Calculated properties

| Crystal | Symmetry | System | Functional | Atomic volume [Å^3/atom] | expt. |
|---|---|---|---|---|---|
| BiIn3O6 | R3 | +1% uniaxial strain along [11-20] | GGA-PBE | 14.2 | - |
| Hf1 Se8 Zr3 | P-3m1, #164 | (0001) plane strained biaxially by +0.5% | r2SCAN+rVV10 | 25.7 | - |
| 3C-GeC | - | - | GGA-PBE | 12.2 | - |
| Mn | Im-3m, #229 | - | GGA-PBE | 10.7 | Mn (I-43m): volume 12.20 Å³/atom (diffraction) |